First-principles data

K2CaCl4 (I4/mmm, tetragonal), on the lattice of K2CaBr4; MS-B86bl; calculated E_gap: 5.1 eV
MgBi2O4 (C2/m), on the lattice of CdBi2O4; PBEsol+D3(BJ); calculated direct gap E_g,dir: 2.033 eV
SrGeF (R-3m), +6.75% shear strain between [1-100] and [11-20]; PBEsol+D3; reciprocal of the direction-averaged inverse hole effective mass: 0.835 m_0; E_strain: 10.43 meV per atom; shear stress τ: 2.418 GPa
LaNiCoSn2 (P4/nmm, tetragonal); r2SCAN+rVV10; calculated E_gap: 0.0 eV
Cd3PbSeTe3 (P3m1, trigonal); r2SCAN0; calculated direct gap E_g,dir: 2.106 eV
TaNbCr4Mo2 (P-4m2, tetragonal); OFR2 (remark: doubtful: it includes the strain energy of another functional's geometry); heat of formation: 0.1 eV per atom
RhPdAs (P4/nmm, tetragonal); SCAN+rVV10; mean density of states in a window of roughly ±0.2 eV centred on E_F: 0.143 states/eV per atom
Pb2GeSe4 (P21/m); WC (remark: doubtful); reciprocal of the direction-averaged inverse hole effective mass: 0.545 m_0
Li5BiO5 (C2/m, monoclinic); LDA; average volume per atom: 10 Å³/atom; vs expt.: Li5BiO5 (Cm): volume = 10.52 Å³/atom (diffraction)
Cs2LiBiI6 (Fm-3m); PET-OMAD-S (machine-learned potential); heat of formation: -1.2 eV per atom
LaCrCl2F4 (I4/mmm, tetragonal), spins alternating (101) planes; r2SCAN+rVV10; maximum site-projected spin moment: 2.531 Bohr magnetons; energy referenced to the state obtained from a ferromagnetic (FM) initial guess: -1.34 meV per Cr atom
CaMgCo2Si2 (P-3m1); PET-OMat-S (machine-learned potential); polycrystalline shear modulus in the Voigt-Reuss-Hill approximation: 57.75 GPa; polycrystalline Young's modulus (Hill): 140.9 GPa; stiffness matrix element C11: 203.0 GPa; stiffness matrix element C12: 54.34 GPa; stiffness matrix element C13: 33.29 GPa; stiffness matrix element C33: 129.7 GPa